Calculated properties

| formula | space group | case | expt. | functional | result |
|---|---|---|---|---|---|
| C12O12Ru4S4 | #217 | - | - | r²SCAN+rVV10 | unit-cell parameter a 9.979 Å; ρ 2.903 g cm⁻³; mean distance to the closest neighbouring atom 1.402 Å |
| CaCu3O4 | #65 | - | - | DFT-r2SCAN | unit-cell parameter a 5.421 Å; b 10.83 Å; lattice parameter c 3.271 Å; ρ 5.097 g cm⁻³; mean distance to the closest neighbouring atom 1.990 Å; minimum first-shell distance around O 1.917 Å |
| HfZrV6Ge4 | Amm2 | -2.4% biaxial strain in the (001) plane | - | DFT-r2SCAN | unit-cell parameter a 5.000 Å; b 4.996 Å; lattice parameter c 14.31 Å; ρ 8.043 g cm⁻³; mean distance to the closest neighbouring atom 2.553 Å; minimum first-shell distance around V 2.494 Å |
| Pb5Sn2Se7 | #71 | - | - | DFT-r2SCAN | unit-cell parameter a 4.337 Å; b 6.138 Å; lattice parameter c 30.38 Å; ρ 7.500 g cm⁻³; mean distance to the closest neighbouring atom 3.047 Å |
| wurtzite ZnTe | P63mc | -1.5% biaxial strain in the (11-20) plane | unstrained ZnTe (hexagonal high-temperature form, P63mc): a = 4.31, c = 7.09 Å (high-temperature form, above 430 C); unstrained ZnTe (zincblende, F-43m): density = 5.636 g/cm³ | DFT-HSE06 | unit-cell parameter a 4.298 Å; lattice parameter c 7.021 Å; ρ 5.632 g cm⁻³; mean distance to the closest neighbouring atom 2.637 Å; minimum first-shell distance around Te 2.637 Å; distance from tellurium to the furthest atom in its first coordination sphere 2.650 Å |
| TiSiP | P4/nmm | - | - | DFT-r2SCAN | unit-cell parameter a 3.387 Å; lattice parameter c 7.713 Å; ρ 4.014 g cm⁻³; mean distance to the closest neighbouring atom 2.503 Å; minimum first-shell distance around Si 2.395 Å; distance from silicon to the furthest atom in its first coordination sphere 2.690 Å |
| MnFeNi4Ga2 | #123 | [001] axis strained uniaxially by +3% | - | DFT-r2SCAN | unit-cell parameter a 3.759 Å; lattice parameter c 6.715 Å; ρ 8.487 g cm⁻³; mean distance to the closest neighbouring atom 2.507 Å; minimum first-shell distance around Mn 2.547 Å; distance from manganese to the furthest atom in its first coordination sphere 2.658 Å |
| Te | #148 | - | Te (trigonal, P3121): density = 6.2 g/cm³ (298 K) | DFT-HSE06 | unit-cell parameter a 12.27 Å; lattice parameter c 5.275 Å; ρ 5.542 g cm⁻³; mean distance to the closest neighbouring atom 2.780 Å; minimum first-shell distance around Te 2.780 Å; distance from tellurium to the furthest atom in its first coordination sphere 3.681 Å |
| La3YLu2O9 | #156 | [0001] axis strained uniaxially by +1% | - | DFT-HSE06 | unit-cell parameter a 3.764 Å; lattice parameter c 18.05 Å; ρ 7.496 g cm⁻³; mean distance to the closest neighbouring atom 2.323 Å; minimum first-shell distance around Lu 2.189 Å; distance from lutetium to the furthest atom in its first coordination sphere 2.227 Å |
| CoNi7B4 | #38 | [001] axis strained uniaxially by -1% | - | DFT-PBEsol | unit-cell parameter a 6.972 Å; b 4.212 Å; lattice parameter c 6.893 Å; ρ 8.416 g cm⁻³; mean distance to the closest neighbouring atom 2.082 Å; minimum first-shell distance around Ni 2.090 Å |
| RbInMo2O8 | P-3m1 | - | a = 5.817, c = 7.623 Å (diffraction) | DFT-HSE06 | unit-cell parameter a 5.861 Å; lattice parameter c 7.780 Å; ρ 3.732 g cm⁻³; mean distance to the closest neighbouring atom 1.891 Å |
| CsTmS2 | #166 | under biaxial strain of +1% in the (0001) plane | unstrained CsTmS2 (R-3m): a = 4.022, c = 23.941 Å | DFT-PBEsol | unit-cell parameter a 4.064 Å; lattice parameter c 23.46 Å; ρ 5.432 g cm⁻³; mean distance to the closest neighbouring atom 2.908 Å; minimum first-shell distance around Cs 3.439 Å; distance from cesium to the furthest atom in its first coordination sphere 3.439 Å |
| MoRh3Al2 | #123 | - | - | DFT-r2SCAN | unit-cell parameter a 2.868 Å; lattice parameter c 9.938 Å; ρ 9.318 g cm⁻³; mean distance to the closest neighbouring atom 2.585 Å; minimum first-shell distance around Mo 2.756 Å; distance from molybdenum to the furthest atom in its first coordination sphere 2.868 Å |
| Sc3YN2 | #194 | pressurized to 6 GPa | - | DFT-r2SCAN | unit-cell parameter a 3.193 Å; lattice parameter c 21.72 Å; ρ 4.361 g cm⁻³; mean distance to the closest neighbouring atom 2.366 Å; minimum first-shell distance around Sc 2.184 Å; distance from scandium to the furthest atom in its first coordination sphere 2.267 Å |
| Ga4Al3P4As3 | #160 | - | - | DFT-r2SCAN | unit-cell parameter a 3.924 Å; lattice parameter c 67.31 Å; ρ 3.932 g cm⁻³; mean distance to the closest neighbouring atom 2.388 Å |
| HfZr2S5Te | #1 | under biaxial strain of +2% in the (001) plane | - | HSE06+D3 | unit-cell parameter a 6.529 Å; b 6.531 Å; lattice parameter c 7.311 Å; ρ 4.655 g cm⁻³; mean distance to the closest neighbouring atom 2.590 Å; minimum first-shell distance around Hf 2.540 Å |
| β-SnS | - | under biaxial strain of +1% in the (010) plane | unstrained SnS (orthorhombic, Pnma): density = 5.2 g/cm³ | DFT-r2SCAN | unit-cell parameter a 4.127 Å; b 11.75 Å; lattice parameter c 4.130 Å; ρ 5.000 g cm⁻³; mean distance to the closest neighbouring atom 2.563 Å; minimum first-shell distance around Sn 2.563 Å |
| Ba5Ga5Sn | P-6m2 | - | a = 5.995, c = 10.86 Å (diffraction) | DFT-r2SCAN | unit-cell parameter a 6.066 Å; lattice parameter c 10.82 Å; ρ 5.560 g cm⁻³; mean distance to the closest neighbouring atom 3.123 Å |
| Pt3AgIn2 | #123 | - | - | DFT-PBEsol | unit-cell parameter a 2.990 Å; ρ 15.24 g cm⁻³; mean distance to the closest neighbouring atom 2.800 Å |
| PbSiGe6 | #82 | under biaxial strain of -0.75% in the (110) plane | - | DFT-r2SCAN | unit-cell parameter a 5.784 Å; lattice parameter c 11.50 Å; ρ 5.793 g cm⁻³; mean distance to the closest neighbouring atom 2.462 Å; minimum first-shell distance around Ge 2.419 Å; distance from germanium to the furthest atom in its first coordination sphere 2.667 Å |
| ZnCu2Al2Te6 | #1 | - | - | DFT-r2SCAN | unit-cell parameter a 7.266 Å; b 7.269 Å; lattice parameter c 8.044 Å; ρ 5.297 g cm⁻³; mean distance to the closest neighbouring atom 2.573 Å |
| C5H6N2O5 | P-1 | - | a = 5.899, b = 6.929, c = 9.592 Å (single crystal, 298 K, single-crystal X-ray diffraction, on the paper's own axes) | HSE06+D3 | unit-cell parameter a 5.868 Å; b 6.753 Å; lattice parameter c 9.499 Å; ρ 1.753 g cm⁻³; mean distance to the closest neighbouring atom 1.113 Å |
| In2ZrSe3 | #11 | - | - | r²SCAN+rVV10 | unit-cell parameter a 8.137 Å; b 3.862 Å; lattice parameter c 10.46 Å; ρ 5.686 g cm⁻³; mean distance to the closest neighbouring atom 2.775 Å; conventional unit cell angle β 97.78 ° |
| Mo5Ni2 | #12 | pressurized to 3 GPa | - | DFT-r2SCAN | unit-cell parameter a 12.38 Å; b 2.593 Å; lattice parameter c 6.706 Å; ρ 10.02 g cm⁻³; mean distance to the closest neighbouring atom 2.580 Å; minimum first-shell distance around Mo 2.577 Å |